{"compound": "orthorhombic GeAsSe", "space_group": "Pnna, no. 52", "method": "r2SCAN-L", "remark": "doubtful: it includes the strain energy of another functional's geometry", "formation energy [eV per atom]": -0.19}
{"compound": "trigonal PbMn₂Cl₆", "space_group": "P3̄1m, no. 162", "system": "under uniaxial strain of -2% in the [0001] direction", "method": "DFT (r2SCAN)", "remark": "doubtful", "directionally averaged hole effective mass (harmonic mean) [m_e]": 1.371}
{"compound": "Cd3ZnS4", "space_group": "P-43m", "method": "DFT (PBEsol)", "a-axis length [Å]": 5.711, "ρ [g/cc]": 4.732, "mean nearest-neighbour distance [Å]": 2.408}
{"compound": "orthorhombic MgSiN2", "space_group": "Pna21", "system": "+0.8% uniaxial strain along [001]", "method": "DD-RSH-CAM", "calculated smallest valence-to-conduction band gap at the same k-point [eV]": 6.800, "expt.": "MgSiN2 (Pna21): smallest direct gap 6.35 eV (film, optical transmittance)"}
{"compound": "monoclinic MgRh₆Pt", "space_group": "C2/m, no. 12", "system": "in the MgRh₆Ni lattice", "method": "DFT (PBEsol)", "remark": "doubtful: the average over energy may be far from the value at the Fermi level itself, and can even change the other way", "density of electronic states g(E) within roughly 0.2 eV on either side of the Fermi level [states/eV per atom]": 1.119}
{"compound": "AgAs2BiSe6", "system": "sheet", "method": "AM05", "m_e* [m_e]": 0.12}
{"compound": "monoclinic ordered Mg₀.₅Zn₀.₅O", "space_group": "C2/m, no. 12", "system": "under 16 GPa pressure", "method": "DFT (PBEsol)", "directionally averaged hole effective mass (harmonic mean) [m_e]": 1.014}
{"compound": "trigonal SrBi₂O₆", "space_group": "P3̄1m, no. 162", "system": "under uniaxial strain of +1% in the [112̄0] direction", "method": "mBJ", "calculated smallest valence-to-conduction band gap at the same k-point [eV]": 2.582}